{"formula": "NaNbO2", "sg": "P6_3/mmc", "xc": "r2SCAN+rVV10", "net spin moment [μ_B/atom]": 0.00}
{"formula": "fourfold vacancy beside Sc in Y2O3 at Δμ(O) = −2 eV", "xc": "VASP (PBEsol, Makov-Payne)", "thermal ionisation energy of the first trapped electron [eV]": 1.79, "structural relaxation energy associated with the first electron [eV]": 0.888, "defect correlation energy U [eV]": 0.780, "binding energy [eV]": 0.484}
{"formula": "YPd2Bi", "sg": "Fm-3m", "xc": "the learned potential PET-MAD (at r2SCAN's structures)", "E_f (MLIP) [eV/atom]": -0.776, "E − E(mixture or other trial) by ML potential [meV per atom]": 117, "pressure predicted by a machine-learning interatomic potential for the DFT-relaxed cell [GPa]": 0.7}
{"formula": "AuBO3", "sg": "P6_3/mmc", "xc": "r2SCAN+rVV10", "V/N [A^3/atom]": 10.9}
{"formula": "BaBeSe2", "sg": "C2/c", "case": "(001) surface", "xc": "r2SCAN+rVV10", "γ_surf [J/m^2]": 0.50}
{"formula": "K2PdH6", "sg": "Fm-3m", "xc": "r2SCAN+rVV10", "V/N [A^3/atom]": 14.5}
{"formula": "yttrium orthoaluminate", "sg": "Cmcm", "xc": "r2SCAN meta-GGA", "net spin moment [μ_B/atom]": 0.00}
{"formula": "EuTl2Sb2", "sg": "P-3m1", "xc": "r2SCAN meta-GGA", "ρ_calc [g cm⁻³]": 7.98, "ΔE vs. competing phases [meV per atom]": 105, "E_coh [eV/atom]": 2.69, "density of states at the Fermi level [per eV per atom]": 0.45}
{"formula": "Pd2Ag3Au4", "sg": "C2/m", "xc": "r2SCAN+rVV10", "computed band-gap energy [eV]": 0.00}
{"formula": "dibarium nitride", "sg": "R-3m", "case": "without spin polarization", "xc": "r2SCAN meta-GGA", "computed band-gap energy [eV]": 0.00, "experimental value": "Ba2N (R-3m): band gap 0 eV (metallic, no gap)"}
{"formula": "Cu2RhSn", "sg": "F-43m", "xc": "r2SCAN meta-GGA", "net spin moment [μ_B/atom]": 0.00}
{"formula": "Si doped with B at 1×10¹⁷ cm⁻³ under +0.4% strain", "xc": "VASP (PBEsol)", "remark": "the next with an even envelope", "spacing to the next energy level [meV]": 26.2}
{"formula": "Ac2BiI2", "sg": "R-3m", "xc": "optB86b-vdW", "exfoliation energy (E_exf) [meV/Å²]": 14.5}
{"formula": "1.5 µm of Ga2AsP, doped to 1e15 cm⁻³", "xc": "DFT (PBEsol)", "ΔE vs. binaries [meV per atom]": 8.4}
{"formula": "1T-silicon ditelluride", "xc": "r2SCAN+D4", "ΔEf [eV/atom]": 0.04}
{"formula": "LaCuBi2", "sg": "I4/mmm", "xc": "r2SCAN meta-GGA", "net spin moment [μ_B/atom]": 0.00}
{"formula": "RbLiBi2O6", "sg": "R3", "xc": "r2SCAN meta-GGA", "net spin moment [μ_B/atom]": 0.00}
{"formula": "beta-tin tungstate", "xc": "r2SCAN meta-GGA", "stabilization energy due to electron self-trapping [eV]": 1.14, "electron polaron level depth (E_CBM − ε_pol) [eV]": 2.56}
{"formula": "Si6P2S", "sg": "Pmma", "xc": "r2SCAN meta-GGA", "ρ_calc [g cm⁻³]": 2.08, "ΔE vs. competing phases [meV per atom]": 64, "E_coh [eV/atom]": 4.34}
{"formula": "marcasite-type nickel diarsenide", "case": "(101)-oriented surface, without spin polarization", "xc": "r2SCAN+rVV10", "γ_surf [J/m^2]": 0.94}
{"formula": "lithium oxybromide antiperovskite", "xc": "r2SCAN meta-GGA", "self-trapping energy EST of a hole [eV]": 0.59, "depth of the in-gap state of the self-trapped hole [eV]": 1.75}
{"formula": "thorium digermanide", "sg": "Cmcm", "case": "(021)-oriented surface", "xc": "r2SCAN meta-GGA", "workfunction [eV]": 4.24}
{"formula": "F–Si–O–Si(O)–NH2 dimers at −1% strain", "xc": "Quantum ESPRESSO (PBE, equivalent core)", "Si 2p core-level shift of the left atom [eV]": 2.18, "ΔEB(Si 2p) of the right atom [eV]": 2.10}
{"formula": "fluorine-terminated (111) diamond surface", "xc": "DFT (PBEsol)", "energy of grafting [eV per site]": 1.27}
{"formula": "AcIrGe", "sg": "P4/nmm", "case": "(001)-oriented surface", "xc": "r2SCAN+rVV10", "γ_surf [J/m^2]": 0.49}
{"formula": "Pt/Rh(111) at +1.5% strain, 100 °C", "xc": "VASP (RPBE)", "d-band centre (εd) [eV]": -2.29, "lowest exchange energy Eex with the second layer [eV]": 0.29, "M-CO stretch of top-site CO [cm⁻¹]": 471, "desorption T [K]": 313, "CO surface coverage [ML]": 0.25}
{"formula": "CsCl-type LaAg", "case": "(110)-oriented surface", "xc": "r2SCAN meta-GGA", "workfunction [eV]": 2.84}
{"formula": "sodium yttrium chloride", "sg": "P-31c", "xc": "r2SCAN+rVV10", "ΔEf [eV/atom]": -2.36}
{"formula": "La2PtGe", "sg": "Amm2", "xc": "r2SCAN meta-GGA", "computed band-gap energy [eV]": 0.00}
{"formula": "W5Ga2C4", "sg": "P-6m2", "xc": "r2SCAN meta-GGA", "V/N [A^3/atom]": 12.1}
{"formula": "DyNi2Ge2", "sg": "I4/mmm", "xc": "r2SCAN meta-GGA", "V/N [A^3/atom]": 15.8}
{"formula": "CaPbTeO6", "sg": "P312", "xc": "r2SCAN+rVV10", "V/N [A^3/atom]": 13.8}